Calculated properties

Calculations on ordered Hf0.25Zr0.5Ti0.25O2 in C222 with MACE-MPA-0 (machine-learned potential) yield an average volume per atom of 14.0 Å³ per atom. With GGA-PBEsol, we obtain for Fe2MoPt in I-4m2 (remark: doubtful) an average volume per atom of 12.9 Å³ per atom. Calculations on Nb7Mo in P4/mmm (-0.75% biaxial strain in the (110) plane) with HSE yield an average volume per atom of 17.4 Å³ per atom. With MACE-MPA-0 (machine-learned potential), we obtain for alpha-Fe2O3 in R-3c an average volume per atom of 10.9 Å³ per atom. Experimentally, it has a volume of 10.06 Å³/atom (diffraction).